First-principles data

- SiS (Cmc21), +1.5% uniaxial deformation along [100]: rVV10 energy relative to the unstrained cell 2.316 meV/atom, uniaxial stress, positive in tension 2.218 GPa
- PdNi6 (C2/m): EAM (force field) volume 12 Å³/atom
- SO2 (Aea2), at 0.5 GPa: evGW0@r²SCAN computed band gap 7.1 eV
- Sr3Al2O6 (I4/mmm), (100)-plane biaxial strain: +2.4%: HSE06+BSE binding energy of the lowest direct exciton 0.802 eV, refractive index at 589 nm with excitons 1.871 [experiment: unstrained Sr3Al2O6 (Pa-3): refractive index = 1.728 (powder, at 589 nm, grain immersion)]
- K3SbO4 (P-43n), (001)-plane biaxial strain: -4.5%: r²SCAN (remark: doubtful) hole mass (harmonic mean over directions) 4.358 m_e
- Zn2Hg2Se3S (Pm): GGA-PBEsol extinction coefficient at 193 nm 1.744
- NbCo4Ti5 (P4/mmm): PBEsol+DMFT computed band gap 0.0 eV
- Y6OsO12 (R-3): GGA-PBEsol volume 13 Å³/atom
- Zr2Sn3Se10 (C2/m), -0.8% uniaxial deformation along [010]: DFT-LDA density of states within about 0.4 eV of the Fermi level 0.172 states/eV per atom, energy relative to the unstrained cell 0.519 meV/atom, uniaxial stress, positive in tension -0.851 GPa
- Ba2SrGaO (P4/mmm): GGA-PBEsol lowest optical phonon at the zone centre (negative if imaginary) 39.31 cm⁻¹
- LiTi2C (R-3m): PET-OMat-S (machine-learned potential) formation energy -0.4 eV/atom
- Tl2MgH4 (I4/mmm): GGA-PBEsol computed band gap 0.0 eV